Simulation summary

[r2SCAN+rVV10] tetragonal HfSiS (P4/nmm, no. 129) (remark: without LO-TO splitting): highest optical phonon frequency at Γ = 367 1/cm
[DFT-PBEsol] monoclinic CoNi3Ge2Si2 (Pm, no. 6): average volume per atom = 12.3 A^3/atom
[DFT-PBE] trigonal CsAu3O2 (P-3m1, no. 164), -0.75% (10-10) biaxial strain (remark: without LO-TO splitting): highest optical phonon frequency at Γ = 530 1/cm
[DFT-r2SCAN] trigonal In4ScAlN6 (P3m1, no. 156): computed min. direct gap = 1.084 eV
[DFT-PBE] Ga2BAs3 (Imm2): crystallographic density Dx = 5.168 g/cc, average nearest-neighbor distance = 2.233 Å, unit-cell edge length a = 3.813 Å, b = 11.49 Å, lattice parameter c = 5.499 Å, mean B-site bond distance (CN = 4) = 2.161 Å
[DFT-PBEsol] 413 MAX phase Ti4AlN3, +0.8% (0001) biaxial strain: perpendicular strain ε⊥ along the (0001) normal = -0.439 %
[HSE06@PBE] Rb2SiF6 (Fm-3m), on the lattice of K2SiF6: computed min. direct gap = 10.22 eV
[WC] rhombohedral ScFeO3 (R3c, no. 161): magnetization M = 0.50 μB per atom
[DFT-PBEsol] trigonal Rb2PdC2 (P-3m1, no. 164): computed bandgap = 1.49 eV [experimental value: optical gap = 2.77 eV (at the absorption edge's inflection point, at an unstated temperature, by diffuse reflectance, on a powder)]
[DFT-PBEsol] ferroelectric NaNO2, +0.8% axial strain in the [001] direction: lowest ω_opt(Γ) (< 0 if imaginary) = 128.6 1/cm, mean electronic dielectric constant ε∞ = 2.276, static refractive index n(0) averaged over directions = 1.509 [experimental value: unstrained NaNO2 (β, Imm2): refractive index = 1.35 (at 589 nm, least principal value)]
[optB88-vdW] CdPb3TeSe3 (Cm) (remark: doubtful: it includes the strain energy of another functional's geometry): ΔHf = -0.49 eV atom⁻¹
[DFT-PBEsol] Na2H6SnO6, isolated sheet: unit-cell edge length a = 5.895 Å, thickness excluding van der Waals radii = 3.729 Å
[DFT-r2SCAN] orthorhombic La2LuAl3O9 (Cmmm, no. 65): electron effective mass m* = 0.53 m_0
[DFT-PBEsol] B2 MgLu: DOS within ~0.2 eV of EF = 1.108 states/eV per atom, Fermi-surface average of vF = 3.641 10⁵ m/s
[DFT (LDA)] trigonal ZrTi2N3 (P-3m1, no. 164) (remark: doubtful: it includes the strain energy of another functional's geometry): ΔHf = -2.12 eV atom⁻¹
[DFT-PBEsol] tetragonal Sr2TiSnO6 (P4/mmm, no. 123) (remark: doubtful): electron effective mass m* = 1.79 m_0
[PBE+D3(BJ)] Mg3Al2N4 (C2/c): computed min. direct gap = 2.908 eV
[DFT-r2SCAN] β-FeB (Pnma, no. 62), -1% (001) biaxial strain: computed bandgap = 0.00 eV [experimental value: unstrained FeB (Pnma): band gap = 0 eV (a metal, no gap)]
[revPBE] hexagonal TaTiS4 (P-6m2, no. 187): DOS within ~0.2 eV of EF = 0.483 states/eV per atom
[DFT-PBE] cubic LaAlO3 (Pm-3m, no. 221), (001)-plane biaxial strain: +2%, cell clamped out of plane: computed bandgap = 3.26 eV [experimental value: unstrained LaAlO3 (R-3c): band gap = 5.6 eV (single crystal, optical measurement)]
[Stillinger-Weber (force field)] rhombohedral Cd4ZnSe4Te (R3m, no. 160) (remark: without LO-TO splitting): highest optical phonon frequency at Γ = 305 1/cm
[DFT-PBE] trigonal Sn3SiGe4 (P3m1, no. 156), -0.5% (11-20) biaxial strain: unit-cell edge length a = 4.253 Å, lattice parameter c = 14.11 Å, crystallographic density Dx = 5.032 g/cc, average nearest-neighbor distance = 2.569 Å, shortest Ge nearest-neighbour distance = 2.460 Å, first-shell Ge bond distance (max.) = 2.667 Å
[PBE+D3(BJ)] SnSe2 (Pa-3): relative energy (octahedral 1T polymorph taken as zero) = 199.3 meV atom⁻¹
[SevenNet-l3i5 (machine-learned potential)] rhombohedral HfSnO4 (R-3m, no. 166): average volume per atom = 11.2 A^3/atom